First-principles data

| Formula | Space group | Case | Method | Remark | Theoretical VBM–CBM gap [eV] | experiment |
|---|---|---|---|---|---|---|
| Ga3Al2SbN3As3 | P31m | (10-10) surface, 5.1 Å film | r2SCAN | doubtful: the cells may differ in a second way, such as a distortion that only some of them made, so their differences needn't come from the stated change | 0.55 | - |
| AgTl3Te2 | P21/c | - | HSE06 | - | 0.83 | - |
| Cd4SSe3 | Amm2 | - | LDA | - | 0.32 | - |
| Mn2Fe2Co | R3m | (11-20) face, 3.6 Å film | HSE06 | - | 0.00 | - |
| YCuOSe | P4/nmm | - | DD-RSH-CAM | - | 2.99 | optical gap = 2.58 eV (tetragonal, powder, direct, diffuse reflection) |
| beta-H2CoO2 | - | - | r2SCAN+rVV10 | - | 0.00 | - |
| HfS3 (hafnium trisulfide) | - | sheet | HSE06 | - | 1.84 | - |
| VCl3 (vanadium(III) chloride) | P-31m | sheet, 2 layers | rVV10 | - | 0.00 | VCl3 (R-3): band gap = 2.08 eV (film, 1 layer, 4.3 K, scanning tunnelling spectroscopy) |
| Y5AsSb4 | I4/mmm | (100) surface, 4.3 Å film | HSE12 | - | 1.32 | - |
| Sc2PBi | R3m | (11-20) face, 3.7 Å film | HSE06 | doubtful | 0.35 | - |
| Ti5FeN6 | C2/m | (010) face, 8.9 Å film | HSE06 | not the ground state | 0.00 | - |
| MnPt2Zn8 | Immm | (001) surface, 10.5 Å film | r2SCAN | not the ground state | 0.00 | - |
| VAu | P21/m | (010) face, 4.1 Å film | r2SCAN | - | 0.00 | - |
| Mg2Ge2PAs3 | C2 | - | PBEsol | - | 0.93 | - |
| Ag6SnSO8 | I41/amd | - | HSE06 | - | 0.53 | - |
| In3Ga3P2As4 | Pm | - | B3LYP | - | 1.20 | - |
| LaYSc2O6 | Pmn21 | (110) surface, 9.3 Å film | HSE06 | - | 4.47 | - |
| La3NdTe4Cl4 | I4mm | - | HSE06 | - | 1.06 | - |
| Ga2AlB2P5 | Cm | - | HSE06 | - | 1.47 | - |
| Ta3Pt | Pm-3n | - | BEEF-vdW | - | 0.00 | band gap = 0 eV (A15, a metal, no gap) |
| BaSr | - | (001) film, about 10 Å thick | HSE06 | - | 0.00 | - |
| Y2InN | Cmcm | (001) face, 9.6 Å film | HSEsol | - | 0.00 | - |
| V3Ru3Ga2 | R3m | - | HSE06 | - | 0.00 | - |
| MgHg3ZnTe5 | R3m | (11-20) face, 9.1 Å film | HSE06 | - | 1.72 | - |